Computed values

Crystal & Space group & System & Theory & Remark & Result & measured \\
\hline
cesium hexafluorobismuthate (CsBiF6) & R-3 & (11-20) slab, 8.2 Å film & r²SCAN+rVV10 & - & theoretical bandgap energy 3.51 eV & - \\
Al2CS & R3m & (11-20) slab, 6.9 Å film & DFT-LDA & - & E_vac − E_VBM 5.09 eV & - \\
AlPd4RuI2 & I4/mmm & neutral I monovacancy, 32-atom cell, from the pure elements & PBE+D3(BJ) & - & formation energy 2.20 eV & - \\
Pb2GeSiO8 & I-4 & - & DFT (PBEsol) & - & V/N 11.0 Å³/atom & - \\
ZnSiO3 & Imm2 & neutral Zn vacancy, 30-atom cell, from the pure elements & RPBE & doubtful: it includes the strain energy of another functional's geometry & formation energy 3.94 eV & - \\
GaInP2 & Pm & neutral In monovacancy (site 2 of 3), 24-atom cell & RPBE & - & theoretical largest energy gap near the Fermi level 0.805 eV; theoretical HOMO-LUMO gap 0.000 eV & undoped GaInP2 (alloy, F-43m): band gap = 1.9 eV (295 K) \\
Al4Cd & R-3m & (10-11) slab, 10.0 Å film & DFT (PBE) & - & workfunction 3.96 eV & - \\
Nb2CN & P3m1 & neutral N-on-C antisite, 36-atom cell & DFT (PBEsol) & - & average outward displacement of the defect's nearest neighbors -0.028 Å; maximum host-atom displacement Δr_max 0.068 Å & - \\
Pt2GeSi & Pmn21 & (100) slab, 7.3 Å film & DFT-LDA & - & theoretical bandgap energy 0.00 eV & - \\
MoSeTe & P3m1 & - & rev-vdW-DF2 & - & V/N 22.8 Å³/atom & - \\
WNbSi4 & Cmmm & (100) slab, 9.1 Å film & DFT (PBE) & - & workfunction 4.15 eV & - \\
Hg5CdS6 & P31m & - & rev-vdW-DF2 & - & heat of formation -0.30 eV atom⁻¹ & - \\
Ta2SrBaN2O4 & I-42m & - & HSE06@PBE & - & theoretical bandgap energy 1.95 eV & Ta2SrBaN2O4 (alloy, Pm-3m): band gap = 1.95 eV (diffuse reflectance) \\
MoSi2-type Ti2Pd & I4/mmm & - & DFT (PBEsol) & - & a-axis lattice constant 3.088 Å; unit-cell parameter c 9.789 Å; mass density 7.194 g/cm3; average nearest-neighbour interatomic distance 2.711 Å; minimum interatomic distance 2.711 Å & a = 3.09, c = 10.054 Å (X-ray powder diffraction) \\
rock-salt zirconium monocarbide & - & (001) slab, 14.1 Å film & RPBE & - & workfunction 3.88 eV & ZrC (Fm-3m): work function = 3.8 eV \\
Mo & Im-3m & (111) surface, 8.2 Å film & DFT (PBE) & - & average nearest-neighbour interatomic distance 2.579 Å; film thickness measured between the outermost atomic centers 6.760 Å; minimum interatomic distance 2.462 Å & - \\
LiPN2 & I-42d & (110) slab, 4.8 Å film & PBE+D3(BJ) & - & theoretical E_g (direct) 2.791 eV & - \\
CuAuSb2 & P-3m1 & (10-10) slab, 7.5 Å film & DFT (PBE) & - & workfunction 4.25 eV & - \\
hafnium titanate (HfTiO4) & C2/m & (001) slab, 19.6 Å film & DFT (PBE) & - & theoretical bandgap energy 3.15 eV & HfTiO4 (orthorhombic, Pbcn): optical gap = 3.42 eV (film, annealed, indirect allowed transition, XPS Hf:Ti 0.38:0.62, optical absorption) \\
In2Ca2O5 & Ima2 & Sn at the In position (4-fold site), 1 in 8 & PET-OMat-S (machine-learned potential) & - & substitution energy 0.38 eV & - \\
B2 AlIr & Pm-3m & neutral Ir monovacancy, 32-atom cell, Ir-rich & PET-OMat-S (machine-learned potential) & - & formation energy 1.51 eV & - \\
SD-Li2PNO2 & - & neutral N monovacancy, 48-atom cell & DFT (PBEsol) & - & total spin moment m_s of the cell 1 μ_B; largest atomic spin magnetic moment 0.077 μ_B & - \\
MgIn & P4/mmm & (110) surface, 18.3 Å film & DFT (PBE) & - & workfunction 3.90 eV & - \\
MoVN2 & P63/mmc & Ni at the vanadium position, 1 in 8 & r²SCAN+rVV10 & - & N(E) within ~0.4 eV of E_F 0.424 states/eV per atom & - \\
SnTaS2Se2 & Pm & sheet, 2 layers & r²SCAN+D3(BJ)-ATM+SOC & - & N(E) within ~0.2 eV of E_F 0.391 states/eV per atom & - \\
AlBN2 & - & sheet & HSE06 hybrid DFT & - & theoretical largest energy gap near the Fermi level 4.586 eV; theoretical HOMO-LUMO gap 4.586 eV & - \\
protactinium diantimonide (PaSb2) & - & (100) film, about 9 Å thick, with Pb for the outermost Sb & DFT (PBEsol) & doubtful & total magnetic moment per atom 0.22 μB/atom & - \\
HfWTi2O8 & Cmm2 & neutral Ti vacancy (site 1 of 2), 24-atom cell, from the pure elements & DFT-LDA & doubtful: it includes the strain energy of another functional's geometry & formation energy 5.18 eV & - \\
CoNiSi4 & P4/mmm & (101) surface, 12.3 Å film & DFT (PBEsol) & - & workfunction 4.96 eV & - \\
O1-CoO2 & P-3m1 & sheet, 3 layers & PBE+D3(BJ) & - & cleaving energy 0.34 J m⁻² & - \\
CoPdOSe & R3m & (11-20) slab, 9.5 Å film & DFT (PBE) & - & surface energy γ 0.31 J m⁻² & - \\
VLuS4 & I41/amd & Hf at the vanadium position, 1 in 6 & AM05 & doubtful: it includes the strain energy of another functional's geometry & substitution energy -0.40 eV & - \\